Computed values

Crystal, Symmetry, Case, measured, Functional, Remark, Result
CaO2Sn, P4mm, -, -, LDA, -, calculated E_gap 1.4 eV
Ba4Ti3O10, Cmce, at 3 GPa, -, rigid-ion Morse (force field), -, atomic volume 14 Å^3/atom
AgKO, F-43m, -, -, AM05, -, calculated E_gap 0.0 eV
BV, Fm-3m, -0.75% axial strain in the [110] direction, unstrained BV (Cmcm): volume = 9.43 Å³/atom (diffraction), LDA, -, atomic volume 9 Å^3/atom
FeO3Sb, R3c, +0.5% (0001) biaxial strain, -, GGA-PBEsol, -, a 5.587 angstrom; c-axis lattice parameter 13.81 angstrom; density 6.018 g/cm3; average nearest-neighbor distance ⟨dNN⟩ 1.954 angstrom; distance from iron to the closest atom in its first coordination shell 1.922 angstrom; longest center-to-vertex distance in the Fe coordination polyhedron 2.151 angstrom
Au2Na, Fd-3m, -1.5% uniaxial strain along [110], unstrained Au2Na (Fd-3m): volume = 20.16 Å³/atom (diffraction), GGA-PBE, -, atomic volume 21 Å^3/atom
Ba2In2O5, Ima2, -, "optical gap = 2.94 eV (at an unstated temperature, by diffuse reflectance spectroscopy, on a polycrystal)", HSE06@PBE, -, calculated E_gap 2.3 eV
As4Se4BrClI2, -, "sheet, +2.25% uniaxial strain along a shortest lattice vector, other dimensions held", -, GGA-PBE, "doubtful: the k-points may have missed a band edge, or a crossing of bands", electron affinity (EA) 4.1 eV